Calculated properties

crystal, space group, expt., functional, incompressibility [GPa]
NiAuAg6In4, Cm, -, PET-OMat-S (machine-learned potential), 78
orthorhombic dicalcium lead tetraoxide (Ca2PbO4), Pbam, -, PBE, 104
triclinic lanthanum scandium indium oxide (La4Sc3InO12), P-1, -, MACE-MPA-0+D3(BJ) (machine-learned potential), 159
Ga3AlP3Sb, Pmm2, -, GFN1-xTB (tight binding), 67
Hg4Te3S, P-43m, -, Stillinger-Weber (force field), 47
cubic perovskite calcium metastannate, -, CaSnO3 (Pnma): bulk modulus = 163 GPa (high-pressure diffraction), PBE, 148
CdHgSe2, P-4m2, -, r2SCAN+D3(BJ), 53
Ag2CuSn, P21/m, -, PET-MAD-S 1.6 (machine-learned potential), 88
monoclinic palladium platinum telluride (PdPtTe2), C2/m, -, PET-OMAD-S (machine-learned potential), 73
MgZnCdO3, Cm, -, SevenNet-l3i5 (machine-learned potential), 111
rhombohedral titanium chromium tungsten carbide (Ti2CrWC4), R-3m, -, PET-OMat-S (machine-learned potential), 256
rhombohedral indium scandium aluminum oxide (In2ScAlO6), R3, -, PBEsol, 184
orthorhombic intermetallic NiCuAg, Cmcm, -, MACE-MPA-0 (machine-learned potential), 119
monoclinic lanthanum copper indium oxide (LaCu2InO4), C2/m, -, r2SCAN, 119
rhombohedral ZrGe2Si3N8, R-3m, -, PET-OMat-S (machine-learned potential), 212
cubic lithium vanadium bromide (Li6VBr8), Fm-3m, -, PET-OMat-S (machine-learned potential), 23